Calculated properties

Al3As9GaIn5 (P1), middle dopant–dopant configuration | r2SCAN0 | computed largest energy gap near the Fermi level 2.012 eV | computed energy gap between occupied and unoccupied states 2.012 eV
ZrOTe (P4/nmm), Se substituting for Te, 1 in 8 | DFT-r2SCAN | computed largest energy gap near the Fermi level 0.906 eV | computed energy gap between occupied and unoccupied states 0.906 eV
Cu2MgSSiTe3 (Cm) | HISS | computed largest energy gap near the Fermi level 2.176 eV | computed energy gap between occupied and unoccupied states 2.176 eV
BeCu2Se4Si (I-42m), substitutional arsenic on the selenium site (AsSe), 25% As doping | DFT-HSE06 | computed largest energy gap near the Fermi level 0.787 eV | computed energy gap between occupied and unoccupied states 0.000 eV
double perovskite Ba2MgMoO6, substitutional sulfur on the oxygen site (SO), 1 of 24 replaced | B3LYP | computed largest energy gap near the Fermi level 3.015 eV | computed energy gap between occupied and unoccupied states 3.015 eV; vs lab value: undoped Ba2MgMoO6 (Fm-3m): band gap = 2.7 eV (powder, diffuse reflectance)
Ba2CdS3 (Pnma) | DD-RSH-CAM | computed largest energy gap near the Fermi level 3.782 eV | computed energy gap between occupied and unoccupied states 3.782 eV
Fr2PtCl6 (Fm-3m) | DFT-PBEsol | computed largest energy gap near the Fermi level 2.017 eV | computed energy gap between occupied and unoccupied states 2.017 eV
SSe3Sn3, neutral tin vacancy defect (VSn) (next to 1 S and 3 Se) in a sheet, periodic cell with 28 atoms | DFT-r2SCAN | computed largest energy gap near the Fermi level 0.442 eV | computed energy gap between occupied and unoccupied states 0.442 eV
Al2As5Ga4P (R3), substitutional antimony on the phosphorus site (SbP), 1 of 4 replaced | DFT-HSE06 | computed largest energy gap near the Fermi level 1.608 eV | computed energy gap between occupied and unoccupied states 1.608 eV
NaO5PTe (P-1) | DFT-PBEsol | computed largest energy gap near the Fermi level 3.712 eV | computed energy gap between occupied and unoccupied states 3.712 eV; vs lab value: band gap = 3.83 eV (powder, 298 K, UV-vis-NIR diffuse reflectance)
Ti3SiO8 (P2/m) | DD-RSH-CAM | computed largest energy gap near the Fermi level 4.102 eV | computed energy gap between occupied and unoccupied states 4.102 eV
MoSe3Te5W3 (Cm) | OFR2 | computed largest energy gap near the Fermi level 0.842 eV | computed energy gap between occupied and unoccupied states 0.842 eV
CdSTe2Zn2 (C222) | DFT-HSE06 | computed largest energy gap near the Fermi level 0.641 eV | computed energy gap between occupied and unoccupied states 0.641 eV
CdZnGeO4 (I212121), Sn substituting for Ge, 1 in 4 | rSCAN | computed largest energy gap near the Fermi level 1.830 eV | computed energy gap between occupied and unoccupied states 1.830 eV
iron oxybromide (P2/c) | r2SCAN+rVV10 | computed largest energy gap near the Fermi level 1.292 eV | computed energy gap between occupied and unoccupied states 1.292 eV
O2PdRa (Cmcm), substitutional strontium on the radium site (SrRa), 12.5% Sr doping | CAM-B3LYP+SOC (remark: doubtful: the step to a band edge, which was taken from another method's bands, may not hold here) | computed largest energy gap near the Fermi level 5.722 eV | computed energy gap between occupied and unoccupied states 5.722 eV